At the HISS level, a thin (10$\bar{1}$0)-oriented layer of Sr-La-Cu compound SrLa$_2$Cu$_6$ (approximately 13 Å in thickness, {11-20}-oriented in the parent hexagonal frame, lithium in place of the outermost copper) shows a net magnetic moment of 0.14 μB/atom.
According to BEEF-vdW, tungsten vanadium oxide (WV$_2$O$_6$) (space group P4$_2$/mnm) has a net magnetic moment of 0.44 μB/atom.
At the HISS level, KLaMnO$_5$Y (space group Imm2) shows a net magnetic moment of 0.44 μB/atom.
In the lab, UAsTe (I4/mmm) shows a saturation moment per atom of 0.43 μB (magnetization). At the r²SCAN level, UAsTe (space group P4/nmm) shows a net magnetic moment of 0.85 μB/atom.
According to BEEF-vdW, the (001) surface plane of orthorhombic bismuth manganese trioxide (10.8 Å thick layer) has a net magnetic moment of 0.80 μB/atom.
At the GGA-PBEsol level, the Co-Ni compound Co$_2$Ni$_3$ (space group I4/mmm) shows a net magnetic moment of 1.06 μB/atom.
According to HSE06, titanium chromium manganese oxide (TiCr$_2$MnO$_8$) (space group Cm) has a net magnetic moment of 0.58 μB/atom.
According to HSE06, a (0001) film of Mn2Bi3 (about 9 Å thick, with Cr for the outermost Mn) has a net magnetic moment of 1.51 μB/atom.
According to GGA-PBEsol, a (010) film of Co2Ni3As2 (about 11 Å thick (on the ordered crystal's own axes), with Fe for the outermost Co) has a net magnetic moment of 0.43 μB/atom.
At the GGA-PBEsol level, the (100) surface plane of Ti-Mn-Ga compound TiMn$_2$Ga$_5$ (space group I4/mmm) (7.6 Å thick layer) shows a net magnetic moment of 0.69 μB/atom.
According to HSE06, the (11-20) surface of CoPdNi2 (space group P3m1) (5.1 Å film) (remark: doubtful: the run may have ended in a false, metastable or unconverged electronic or spin state) has a net magnetic moment of 1.04 μB/atom.
At the r²SCAN level, the (001) surface plane of Fe-Pt compound FePt$_2$ (space group I4$_1$/amd) (5.7 Å thick layer) shows a net magnetic moment of 1.37 μB/atom.